Calculated properties

DFT (LDA) gives GaAl2As3 in Cmc21 a computed smallest direct gap of 1.266 eV. HSE12s gives a (110) slab of ZrO₂ (thickness t ≈ 7 Å) a computed smallest direct gap of 5.548 eV. HSE03+SOC gives Na3Tl2Br5 in C2/m a computed smallest direct gap of 3.858 eV. r2SCAN+D3(BJ) predicts that a 2D slab of SrBiSe₂F in P4/nmm (layer number N = 1) has a computed smallest direct gap of 0.940 eV. HSE06+D3 gives a 2D slab of Al₂Si₂P₃Br₃ in P31m (2 layers thick) a computed smallest direct gap of 3.103 eV. hybrid DFT (HSE06) predicts that the Bi₂Se₂Te(100) surface in Immm (thickness t = 10.6 Å) has a computed smallest direct gap of 0.852 eV. In the lab, bulk Bi2Se2Te (alloy, R-3m) shows a band gap of 0.25 eV (ARPES at 10-80 K). hybrid DFT (HSE06) predicts that the CsAgBr₂(001) surface in P4/nmm (thickness t = 10.1 Å) has a computed smallest direct gap of 3.710 eV. DFT (r2SCAN) predicts that the BaGa₃(101̄1) surface in P6₃/mmc (thickness t = 3.6 Å) has a computed smallest direct gap of 0.244 eV.